Relaxed structures from a DFT study of ZnSe (F-43m) with Na on 1.56% of the Zn sites (3.4×10²⁰ cm⁻³); periodic array of neutral dopants, at the undoped r2SCAN lattice

They can include metastable forms, forms that only their symmetry keeps from distorting, and reference structures, such as a clean host or a free molecule. Many lattices were held, and may come from another functional.

A doped cell (1 Na, 64 Se and 63 Zn atoms), relaxed in r2SCAN on the undoped crystal's lattice:
128
Lattice="0 11.333 11.333 11.333 0 11.333 11.333 11.333 0" pbc="T T T"
Na 0 0 0
Zn 2.852 2.852 0.022
Zn 8.481 8.481 0.022
Se 4.274 4.274 1.425
Se 7.059 7.059 1.425
Se 1.537 1.537 1.537
Se 9.796 9.796 1.537
Zn 5.668 2.835 2.835
Zn 2.835 5.668 2.835
Zn 8.498 5.665 2.835
Zn 5.665 8.498 2.835
Zn 2.852 0.022 2.852
Zn 0.022 2.852 2.852
Zn 11.311 8.481 2.852
Zn 8.481 11.311 2.852
Se 12.752 9.914 4.244
Se 9.914 12.752 4.244
Se 4.274 1.425 4.274
Se 1.425 4.274 4.274
Se 7.082 4.251 4.251
Se 4.251 7.082 4.251
Se 9.908 7.059 4.274
Se 7.059 9.908 4.274
Zn 2.835 2.835 5.668
Zn 8.498 2.835 5.665
Zn 5.667 5.667 5.667
Zn 2.835 8.498 5.665
Zn 8.498 8.498 5.668
Zn 14.163 8.503 5.663
Zn 11.333 11.333 5.654
Zn 8.503 14.163 5.663
Se 7.059 1.425 7.059
Se 4.251 4.251 7.082
Se 9.908 4.274 7.059
Se 1.425 7.059 7.059
Se 7.082 7.082 7.082
Se 12.753 7.085 7.085
Se 4.274 9.908 7.059
Se 9.917 9.917 7.082
Se 15.582 9.914 7.085
Se 12.749 12.749 7.082
Se 7.085 12.753 7.085
Se 9.914 15.582 7.085
Zn 8.481 0.022 8.481
Zn 5.665 2.835 8.498
Zn 11.311 2.852 8.481
Zn 2.835 5.665 8.498
Zn 8.498 5.668 8.498
Zn 14.163 5.663 8.503
Zn 0.022 8.481 8.481
Zn 5.668 8.498 8.498
Zn 11.332 8.499 8.499
Zn 17.003 8.503 8.503
Zn 2.852 11.311 8.481
Zn 8.499 11.332 8.499
Zn 14.167 11.334 8.499
Zn 5.663 14.163 8.503
Zn 11.334 14.167 8.499
Zn 8.503 17.003 8.503
Se 9.796 1.537 9.796
Se 1.537 9.796 9.796
Se 12.752 4.244 9.914
Se 7.059 4.274 9.908
Se 4.274 7.059 9.908
Se 9.917 7.082 9.917
Se 15.582 7.085 9.914
Se 7.082 9.917 9.917
Se 12.75 9.916 9.916
Se 18.422 9.914 9.914
Se 9.916 12.75 9.916
Se 15.584 12.749 9.917
Se 4.244 12.752 9.914
Se 7.085 15.582 9.914
Se 12.749 15.584 9.917
Se 9.914 18.422 9.914
Zn 8.481 2.852 11.311
Zn 11.333 5.654 11.333
Zn 2.852 8.481 11.311
Zn 8.499 8.499 11.332
Zn 14.167 8.499 11.334
Zn 5.654 11.333 11.333
Zn 11.333 11.333 11.333
Zn 17.012 11.333 11.333
Zn 8.499 14.167 11.334
Zn 14.167 14.167 11.332
Zn 11.333 17.012 11.333
Zn 17 17 11.339
Se 12.749 7.082 12.749
Se 9.916 9.916 12.75
Se 15.584 9.917 12.749
Se 7.082 12.749 12.749
Se 12.75 12.75 12.75
Se 9.917 15.584 12.749
Se 9.914 4.244 12.752
Se 7.085 7.085 12.753
Se 4.244 9.914 12.752
Se 18.422 12.752 12.752
Se 15.582 15.582 12.753
Se 12.752 18.422 12.752
Zn 8.503 5.663 14.163
Zn 5.663 8.503 14.163
Zn 11.334 8.499 14.167
Zn 8.499 11.334 14.167
Zn 14.167 11.332 14.167
Zn 11.332 14.167 14.167
Zn 17.003 14.163 14.163
Zn 14.163 17.003 14.163
Se 9.914 7.085 15.582
Se 7.085 9.914 15.582
Se 12.749 9.917 15.584
Se 9.917 12.749 15.584
Se 15.582 12.753 15.582
Se 12.753 15.582 15.582
Se 18.416 15.583 15.583
Se 15.583 18.416 15.583
Zn 8.503 8.503 17.003
Zn 11.333 11.333 17.012
Zn 17 11.339 17
Zn 14.163 14.163 17.003
Zn 11.339 17 17
Zn 17 17 17
Zn 22.66 17 17
Zn 17 22.66 17
Se 9.914 9.914 18.422
Se 12.752 12.752 18.422
Se 15.583 15.583 18.416
Se 18.416 18.416 18.416
Zn 17 17 22.66
